Calculated properties

hexagonal BaSnZn(11-20) slab (P6<sub>3</sub>/mmc), 9.3 Å film; r2SCAN; calculated E<sub>g</sub> 0.3 eV
orthorhombic-II HfO<sub>2</sub>; HSE06; cell volume per atom 10 Å³/atom; vs lab value: HfO2 (P21/c): volume = 11.53 Å³/atom (diffraction)